According to r2SCAN meta-GGA, La1 O12 Sr3 Ti4(110) surface [Im-3, No. 204] has a r2SCAN molecular adsorption energy of H2 of -0.13 eV. According to r2SCAN+rVV10, C9 Pr2 Si2 [P6/mmm, No. 191] (remark: 4f moments left out) has a net magnetic moment μ of 0.00 μ_B/atom. At the r2SCAN meta-GGA level, Ac2 Al1 La2 N3 [I4mm, No. 107] shows a K0 of 81 GPa. At the r2SCAN+rVV10 level, Ga1 Na1 Se2 [I4/mcm, No. 140] shows a net magnetic moment μ of 0.00 μ_B/atom. According to r2SCAN meta-GGA, B6 V5 [Pmma, No. 51] has a K0 of 290 GPa. According to r2SCAN meta-GGA, Al7 Au23 Cu1 I1 La16 [P1, No. 1] has a net magnetic moment μ of 0.00 μ_B/atom. According to r2SCAN+rVV10, SrHf(BO3)2 [P-31c] has a K0 of 117 GPa. At the r2SCAN meta-GGA level, Fe2 Si1 V1 [Fm-3m, No. 225] shows an atomic volume of 11.2 Å^3/atom. Experimentally, it has a volume of 11.15 Å³/atom (diffraction). According to r2SCAN+U+rVV10, Hg2 P2 Se6 [C2/c, No. 15] has a ρ_calc of 5.59 g/cc and a ΔE vs. competing phases of 24 meV per atom. Measurements on Hg2 P2 Se6 (monoclinic, C2/c) find a density of 6.2 g/cm³ (calculated from X-ray cell). At the r2SCAN+rVV10 level, LiGaSe2 [P212121] shows a heat of formation of -0.99 eV/atom. According to r2SCAN+rVV10, Cu2 Hf1 I6(001) surface [P-1, No. 2] has a γ_surf of 0.12 J/m^2. According to r2SCAN meta-GGA, B7 N23 Sr24 [P4mm, No. 99] has a ρ_calc of 4.23 g/cc, a ΔE vs. competing phases of 28 meV per atom and a cohesive energy Ec of 4.68 eV/atom. At the r2SCAN meta-GGA level, Ir3 O8 Rb2 [C2/m, No. 12] shows a max. atomic moment of 0.53 μB and a saturation magnetisation μ_0M_s of 0.00 T. According to HSE06 hybrid DFT, O5 Si2 Zn1 [P2/c, No. 13] has a theoretical minimum direct band gap of 6.36 eV. According to r2SCAN+U, Ce1 Cs3 O8 P2 [P-3m1, No. 164] has a K0 of 54 GPa. According to r2SCAN+rVV10, calcium indium sulfide [Pnma, No. 62] has a ρ_calc of 3.83 g/cc, a ΔE vs. competing phases of 2 meV per atom and a cohesive energy Ec of 4.08 eV/atom. When CaIn2S4 (spinel, Fd-3m) is measured, the density is 4.198 g/cm³ (X-ray density). At the r2SCAN meta-GGA level, SnSi23O48 [C2] shows an atomic volume of 12.8 Å^3/atom. According to r2SCANh, Br1 In7 Mo1 Sb15 Sn4 Zn4 [P1, No. 1] has a heat of formation of -0.14 eV/atom. At the HSE06 hybrid DFT level, alpha-silver metavanadate shows a theoretical minimum direct band gap of 3.36 eV and a theoretical band gap including spin-orbit coupling of 3.09 eV. At the r2SCAN meta-GGA level, cubic antiperovskite Mg3SbN shows an atomic volume of 16.3 Å^3/atom. According to HSE06 hybrid DFT, La3 N2 O14 Y3 [P-1, No. 2] has a theoretical minimum direct band gap of 3.48 eV. At the r2SCAN meta-GGA level, Al1 Co8 [I4/mmm, No. 139] shows a max. atomic moment of 1.84 μB, a saturation magnetisation μ_0M_s of 1.61 T, an absolute spin polarisation at the Fermi level of 50 % and an energetic preference for ferromagnetism over the lowest-lying alternative ordering of 191 meV per magnetic atom. At the evGW0 from r2SCAN level, Be1 Ca2 P4 Zn3 [P-3m1, No. 164] shows a smallest direct gap from eigenvalue self-consistent GW0 of 1.77 eV. According to r2SCAN meta-GGA, C1 La5 Te4(001) surface [I4/m, No. 87] (remark: on (001), N next to La, H to C and La) has a r2SCAN NH3* dissociation barrier of 0.42 eV and an energy of the NH3 dissociation transition state with the r2SCAN functional of -0.43 eV. At the HSE06+D3 level, potassium oxide [R-3m, No. 166] shows a theoretical minimum direct band gap of 2.11 eV, a ρ_calc of 2.02 g/cc and a ΔE vs. competing phases of 165 meV per atom. Measurements on K2O (phase not stated) find a density of 2.32 g/cm³ (293 K, cubic). At the r2SCAN+rVV10 level, a neutral vacancy on the nitrogen sublattice (V_N) in Al1 N1 Pr3 [Pm-3m, No. 221] (remark: 4f moments left out) shows a change in net magnetic moment per vacancy of 0.00 μB. At the r2SCANh level, RuCd2H6 [R-3] shows a net magnetic moment μ of 0.00 μ_B/atom. At the r2SCAN meta-GGA level, Al2 As2 Ir3 Pd2 Rb1 Zr2 [P6_3/mmc, No. 194] shows a heat of formation of -0.93 eV/atom. At the r2SCAN+rVV10 level, Cu1 Mg1 Te3 Zn1(010) surface [P-1, No. 2] shows a γ_surf of 0.33 J/m^2. According to r2SCAN meta-GGA, Pt2 Ta1(210) surface [Pnma, No. 62] has a γ_surf of 1.92 J/m^2. According to r2SCAN meta-GGA, Ni12 Ta3 Ti1 [Fmm2, No. 42] has a net magnetic moment μ of 0.00 μ_B/atom. At the r2SCAN meta-GGA level, Al1 C1 Li1(201) surface [Pnma, No. 62] shows a γ_surf of 1.33 J/m^2.